According to MACE-MPA-0 (machine-learned potential), LaCeH6 in No. 166 (ε_biax = +3% in the (11-20) plane) has a cell volume per atom of 10.8 Å^3/atom. According to DFT (r2SCAN), HfZrSi3 in No. 9 ((001) biaxial strain, ε_∥ = -3.6%, ε_⊥ = 0) has a density of states N(E) averaged over approximately E_F ± 0.2 eV of 0.440 states/eV per atom and an avg. in-plane stress (+ = tension) of -13.36 GPa. At the DFT (r2SCAN) level, SiGe in Fm-3m (on the lattice of SiSn) shows a DOS at the Fermi level of 0.540 states/eV per atom. According to DFT (PBE), Fe2CoPd in No. 38 has a net magnetic moment μ of 1.89 μB per atom. At the DFT (PBEsol) level, TiWN2 in No. 166 (pressurized to 6 GPa) shows a density of states N(E) averaged over approximately E_F ± 0.2 eV of 0.497 states/eV per atom and an average electron speed at the Fermi level of 6.406 10⁵ m/s. At the DFT (PBE) level, Ir2NbVO8 in No. 47 shows a density of states N(E) averaged over approximately E_F ± 0.4 eV of 0.425 states/eV per atom, a spin polarization ratio near the Fermi energy of 28.26 % and a largest on-site spin moment of 0.876 μ_B. According to GLLB-SC, ordered Mo0.5W0.5S2 in No. 187 (ε_biax = -0.8% in the (0001) plane) has an electron effective mass of 0.58 m₀. According to HSE06@PBE, ZnSnO2 in P4mm has a calculated direct gap E_g,dir of 2.527 eV. At the DFT (PBEsol) level, Ga5AlP6 in No. 8 (+2.25% shear, axes [001] and [010]) shows an E(ε) − E(0) of 1.845 meV/atom and a shear component of the stress tensor of 1.236 GPa. At the r2SCAN+D3(BJ) level, WMo2ReS8 in No. 8 (uniaxially strained by -1.5% along [010]) shows a cell volume per atom of 17.7 Å^3/atom. According to DFT-LDA, MnTe in Fm-3m (remark: not the ground state) has a net magnetic moment μ of 2.20 μB per atom. According to DFT (PBEsol), BaSrHf2O6 in Fm-3m has a Poisson's ratio (Hill) of 0.245, a longitudinal wave speed c_L in a polycrystal of 6.232 km/s, a S-wave velocity of the polycrystalline material of 3.620 km/s and a Debye temperature Θ_D from the average sound velocity of 494.9 K. At the PBE+D3(BJ) level, a free-standing 2D crystal of Sb2SeTe2 (uniaxially strained by +3% along a shortest lattice vector) shows an E_vac − E_VBM of 5.06 eV. At the PW91 level, rhombohedral Al4C3 in No. 166 (remark: doubtful: it includes the strain energy of another functional's geometry) shows a formation enthalpy of -0.21 eV/atom. Experimentally, Al4C3 (R-3m) has a formation enthalpy of -51.6 kcal/mol, or -0.32 eV/atom (298 K). According to rev-vdW-DF2, ordered WSe0.75Te1.25 in No. 156 has a cell volume per atom of 23.6 Å^3/atom. According to rSCAN, ordered Si0.125Ge0.875 in No. 8 (pressurized to 4 GPa) has a calculated direct gap E_g,dir of 0.355 eV. At the DFT (PBEsol) level, RuNiSi2 in No. 123 (pressurized to 3 GPa) shows a density of states N(E) averaged over approximately E_F ± 0.2 eV of 0.329 states/eV per atom and an average electron speed at the Fermi level of 4.863 10⁵ m/s. According to DFT (PBEsol), In3P2As in Cc (+1% uniaxial strain along [001]) has a lattice parameter along the a axis of 7.284 Å, a b of 12.56 Å, a lattice constant c of 7.348 Å, a density ρ of 5.056 g/cc, a mean nearest-neighbour distance of 2.560 Å and a shortest In–neighbor distance in the first coordination shell of 2.543 Å. According to DFT (r2SCAN), Co2Ni in Cm has a net magnetic moment μ of 1.44 μB per atom. At the DFT (PBE) level, NiCuSn2 in No. 51 shows a density of states N(E) averaged over approximately E_F ± 0.2 eV of 0.425 states/eV per atom. According to PET-MAD-S 1.6 (machine-learned potential), TiTaSi2 in No. 6 (remark: without LO-TO splitting) has a maximum zone-center phonon frequency (no LO-TO splitting) of 419 cm^-1. At the PBE+D3(BJ) level, TiS3 in No. 11 (ε_biax = -0.75% in the (001) plane) shows a cell volume per atom of 17.6 Å^3/atom. As measured, unstrained TiS3 (P21/m) has a volume of 18.12 Å³/atom (293 K, diffraction). According to DFT (PBEsol), Li2TaNbO6 in R-3 (+1% uniaxial strain along [1-100]) (remark: doubtful) has a hole effective mass (harmonic mean over directions) of 1.808 m₀. According to DFT-LDA, ordered Mg0.75Zn0.25S in No. 156 has a cell volume per atom of 21.1 Å^3/atom.